Computed values

In$_{5}$GaSe$_{6}$ [No. 8]
functional: HSE06+D3
cell volume per atom: 29.3 Å³/atom

MnFeNiGa [F-43m]
functional: PET-OMat-S (machine-learned potential)
cell volume per atom: 11.9 Å³/atom

Cs$_{2}$HfCl$_{5}$I [No. 107]
functional: PET-OMat-S+D3(BJ) (machine-learned potential)
cell volume per atom: 34.1 Å³/atom

HfSe$_{4}$ [No. 124]
functional: r²SCAN+SOC
cell volume per atom: 24.9 Å³/atom

Pd3Ag2Hg2 [C2/c]
functional: BEEF-vdW
cell volume per atom: 18.3 Å³/atom

Cs$_{2}$SnCl$_{4}$Br$_{2}$ [No. 139]
functional: DFT-PBEsol
cell volume per atom: 32.3 Å³/atom

EuIn$_{2}$ [No. 74]
functional: DFT-HSE06
cell volume per atom: 29.2 Å³/atom
measured: EuIn2 (P63/mmc): volume = 28.11 Å³/atom (diffraction)

Cr$_{2}$MoCo$_{5}$ [No. 65]
functional: DFT-HSE06
cell volume per atom: 10.8 Å³/atom